Calculations on monoclinic zirconium indium arsenide (Zr2InAs) [Cm, no. 8] with MACE-MPA-0 (machine-learned potential) yield a volume of 22 Å³ per atom.

With PET-OMat-S (machine-learned potential), we obtain for tetragonal zinc cadmium selenide (ZnCdSe2) [P-4m2, no. 115] a volume of 27 Å³ per atom.

With r2SCAN+D3(BJ)-ATM, we obtain for tetragonal Ag2Ba2SeTeF2 [P4mm, no. 99] (+1.5% biaxial strain in the (100) plane) a volume of 24 Å³ per atom.

With r2SCAN+D3(BJ)-ATM, we obtain for monoclinic Bi3Al3Cd2ZnS3 [Cm, no. 8] a volume of 27 Å³ per atom.

With PET-MAD-S 1.6 (machine-learned potential), we obtain for trigonal LiCsTeCl6 [P312, no. 149] (at 4 GPa) a volume of 27 Å³ per atom.

Calculations on rhombohedral silver aluminum selenide (AgAlSe2) [R-3m, no. 166] with DFT-r2SCAN yield a volume of 23 Å³ per atom. In experiments on AgAlSe2 (I-42d), the volume is 23.83 Å³/atom (diffraction).

Calculations on monoclinic PtSnS3Te [Pm, no. 6] with rVV10 yield a volume of 24 Å³ per atom.

Calculations on monoclinic Cu2BaSiSe2Te2 [C2, no. 5] with DFT-r2SCAN yield a volume of 28 Å³ per atom.

Calculations on rhombohedral lithium silver chloride (Li3AgCl4) [R3m, no. 160] with r2SCAN50+SOC yield a volume of 22 Å³ per atom.

With SOGGA, we obtain for monoclinic Mg4PbTe3Se2 [C2/m, no. 12] a volume of 25 Å³ per atom.

With r2SCAN+SOC, we obtain for trigonal In2B4As3Sb3 [P3m1, no. 156] a volume of 21 Å³ per atom.

With GAM, we obtain for L12 SnPd3 a volume of 17 Å³ per atom. In experiments on SnPd3 (Pm-3m), the volume is 15.71 Å³/atom (diffraction).

Calculations on chalcopyrite CuAlS2 [I-42d] (+1% uniaxial strain along [001]) with DFT-r2SCAN yield a volume of 18 Å³ per atom. Experiment gives unstrained CuAlS2 (I-42d) a volume of 18.57 Å³/atom (diffraction).

With MACE-MPA-0 (machine-learned potential), we obtain for monoclinic lithium titanium chromium sulfide (Li2TiCrS4) [P2/m, no. 10] a volume of 16 Å³ per atom.

Calculations on tetragonal Co-Pt-Cu-Al compound Co2Pt2CuAl [P4mm, no. 99] with DFT-r2SCAN yield a volume of 13 Å³ per atom.

Calculations on rhombohedral barium calcium telluride (BaCaTe2) [R-3m, no. 166] with DFT-r2SCAN yield a volume of 38 Å³ per atom.